Computed values

crystal, space group, case, functional, result, experimental value
VRh intermetallic, Cmmm, +1.6% [001] uniaxial strain, DFT-r2SCAN, atomic volume 13.5 Å^3/atom, unstrained VRh (P4/mmm): volume 13.58 Å³/atom (diffraction)
TiAuIn intermetallic, F-43m, "(001) biaxial strain, ε = +3%", DFT-r2SCAN, strain energy per atom 16.45 meV per atom; average in-plane stress (tensile positive) 4.270 GPa, -
Ba2AgAs, R3m, -, TPSS, theoretical band gap 0.74 eV, -
In2Te (indium telluride), P-3m1, -, PET-OMAD-S (machine-learned potential), softest optical mode frequency at q = 0 (negative if unstable) 73.71 cm-1, -
ScZn2 intermetallic, Fd-3m, -, HSEsol, theoretical band gap 0.00 eV, -
Mg2CdTe3 (magnesium cadmium telluride), Cc, -, SevenNet-0 (machine-learned potential), formation enthalpy -0.77 eV per atom, -
In2SSe2, C2/m, -, DFT (LDA), atomic volume 24.4 Å^3/atom, -
KRhF6, R-3, -, DFT-HSE06, net magnetization 0.25 Bohr magnetons per atom, -